First-principles data

compound & space group & functional & V/N [Å^3/atom] & observed \\
\hline
tetragonal BaSrMgS2I2 & I4mm, #107 & PBEsol & 29.6 & - \\
orthorhombic BaSrSn2O4 & Pmm2, #25 & r2SCAN+D3(BJ) & 22.2 & - \\
bismuthinite (bismuth trisulfide) & - & HSE06+D3 & 25.1 & volume = 25.11 Å³/atom (diffraction) \\
Zr3Rh2PdAlIn2 & Amm2 & SevenNet-l3i5 (machine-learned potential) & 19.2 & - \\
monoclinic Cu2CdGeSTe3 & Cm, #8 & r2SCAN & 26.2 & - \\
orthorhombic Sr2Au2Sb & Immm, #71 & PET-OMat-S (machine-learned potential) & 28.4 & - \\
monoclinic Sc6GeTe3S2 & C2, #5 & r2SCAN & 22.1 & - \\
monoclinic Mg3ZnAl & C2/m, #12 & r2SCAN & 19.9 & - \\